r²SCAN gives Sc5O4 (#164) a volume of 12.5 Å³ per atom.

r²SCAN predicts that SiTe (#160) has a volume of 25.3 Å³ per atom.

r²SCAN+U gives ordered K0.5Na0.5NiO2 (#1) a volume of 13.6 Å³ per atom.

r²SCAN predicts that Ta5W4B2 (Cmmm) has a volume of 14.7 Å³ per atom.

HSE06 gives Ga2HgSiP4 (#121) a volume of 20.7 Å³ per atom.

r²SCAN gives Zn2PbAgO4 (#121) a volume of 14.6 Å³ per atom.

r²SCAN+rVV10 gives P4Se3 (#62) a volume of 28.2 Å³ per atom.

r²SCAN+rVV10 predicts that ZnBi3PbLi3Cl16 (#81) has a volume of 23.8 Å³ per atom.

r²SCAN predicts that YTh4N5 (R-3m) has a volume of 16.8 Å³ per atom.

r²SCAN+rVV10 predicts that Ca2(O2)Cl2 (C2/m) has a volume of 19.6 Å³ per atom.

HSE06 predicts that Ag2PdPtS4 (C2/m) has a volume of 20.7 Å³ per atom.

r²SCAN gives cubic SnP a volume of 21.4 Å³ per atom.

r²SCAN gives Ta3CeSe6 (#182) a volume of 23.9 Å³ per atom.

r²SCAN gives ordered Cd0.5Zn0.5As2 (#9) a volume of 25.3 Å³ per atom.

r²SCAN+rVV10 predicts that AlCu3Li7Ge4 (#215) has a volume of 13.8 Å³ per atom.

r²SCAN gives BeBaK2I6 (#36) a volume of 44.5 Å³ per atom.

HSE06 predicts that BiMgO4B (#62) has a volume of 11.4 Å³ per atom.

r²SCAN gives Zr2O3S (#54) a volume of 12.4 Å³ per atom.

HSE06+D3 predicts that Ga2CaTe2S2 (#166) has a volume of 26.8 Å³ per atom.

r²SCAN+rVV10 gives ordered W0.5Mo0.5SeS (#6) a volume of 19.3 Å³ per atom.

r²SCAN gives TaScO4 (#65) a volume of 11.9 Å³ per atom.

r²SCAN predicts that Au5Na3S4 (#37) has a volume of 23.0 Å³ per atom.

r²SCAN gives ordered InSe0.5S0.5 (#160) a volume of 29.1 Å³ per atom.

When SiO2 (P3221) is measured, the volume is 12.56 Å³/atom (diffraction). HSE06 predicts that quartz (SiO2) (#154) has a volume of 13.0 Å³ per atom.